Calculated properties

Br4InOTa [C2] | rVV10 | bulk modulus: 27 GPa
N6NbTi4Zr [P3m1], neutral Ti vacancy (site 3 of 4), 48-atom cell, from the pure elements | optB88-vdW (remark: doubtful: it includes the strain energy of another functional's geometry) | formation energy: 3.48 eV
V2Pt9Ag [P4/mmm], Au substituting for Pt (site 1 of 4), 1 in 18 | r2SCAN+rVV10 (remark: doubtful) | net spin moment of the cell: 3.981 μB
strontium orthostannate (Sr2SnO4) [P4_2/ncm], Na at the Sn position, 1 in 4 | PBEsol | net spin moment of the cell: 3 μB | largest spin moment on one atom: 0.555 μB
In3Pt2, slab cut parallel to the (0001) plane, about 11 Å thick | HSE06 | density of states within about 0.2 eV of the Fermi level: 0.248 states/eV per atom
Bi2OS2 [Ibam], Mg at the Bi position, 1 in 12 | optB88-vdW (remark: doubtful: the cell isn't fully relaxed) | substitution energy: -1.46 eV
AgAl5Ti4 (110) surface [P4/mmm], 8.0 Å film | PBEsol | density of states within about 0.2 eV of the Fermi level: 0.888 states/eV per atom
Ag2Pt (100) surface [P2/m], 13.8 Å film | PET-MAD-S 1.6 (machine-learned potential) | surface energy: 1.08 J/m²
AgTi2 (101) surface [I4/mmm], 8.4 Å film | HSE06 | density of states within about 0.2 eV of the Fermi level: 0.657 states/eV per atom
ZrTaIr2 [P4/mmm] | HSE06 | density of states within about 0.4 eV of the Fermi level: 0.540 states/eV per atom
β-Cl3CrRb (110) surface [C2/m], 12.0 Å film | r2SCAN+rVV10 (remark: not the ground state) | largest spin moment on one atom: 3.586 μB
WC-type MoN [P-6m2] | PET-OMAD-S (machine-learned potential) | volume: 9.9 Å³ per atom [measured: MoN (P63mc): volume 10.01 Å³/atom (diffraction)]
Li2MnSe4Sn [I-4], neutral Se self-interstitial, 32-atom cell, from the pure elements | LDA (remark: doubtful: it includes the strain energy of another functional's geometry) | formation energy: 0.88 eV
GdNi2 [Fd-3m], neutral Ni vacancy, 24-atom cell | HSE03 | net spin moment of the cell: 55.56 μB | largest spin moment on one atom: 7.337 μB
CaCo2BP [I4mm] | PBEsol | elastic constant C33: 87.96 GPa | elastic constant C44: 81.86 GPa | Poisson's ratio (Hill average): 0.174 | longitudinal speed of sound in a polycrystal: 6.364 km/s | transverse speed of sound in a polycrystal: 3.998 km/s | elastic Debye temperature: 557.9 K
magnesium sulphate (MgSO4) [I4_1/amd], (110) face, 11.6 Å film | PBEsol | electron affinity: 2.74 eV
AuIn3SnSb [Pmm2], Bi substituting for Sn, 1 in 4 | PET-MAD-S 1.6 (machine-learned potential) | substitution energy: -0.07 eV
C2TiV2 [Immm] | HISS | density of states within about 0.2 eV of the Fermi level: 0.287 states/eV per atom
AlGa4InSb6 (010) surface [Cm], 6.5 Å film | HISS+SOC | electron affinity: 4.27 eV
Ge2O6SnZn [R3], neutral Sn vacancy, 40-atom cell | r2SCAN | density of states within about 0.4 eV of the Fermi level: 0.014 states/eV per atom
GePtSiZr2 [C2/m] | r2SCAN | formation energy: -1.05 eV per atom
NbS10W4 [Cm] | r2SCAN+D3(BJ) | calculated band gap: 0.00 eV
Ag4Cu (100) surface [P4/nmm], 5.7 Å film | HSE06 | calculated band gap: 0.00 eV
WMo2ReS8 [Cm], sheet, 1 layer | optB88-vdW | work function: 4.32 eV